{"compound": "Ge4TeSe3", "space_group": "R3m", "method": "PBEsol", "bulk modulus B0 [GPa]": 48, "experiment": "Ge4TeSe3 (alloy, P63mc): bulk modulus = 20 GPa (synchrotron powder XRD in a diamond anvil cell)"}
{"compound": "MgZnSi2O6", "space_group": "R3", "method": "SevenNet-l3i5 (machine-learned potential)", "bulk modulus B0 [GPa]": 186}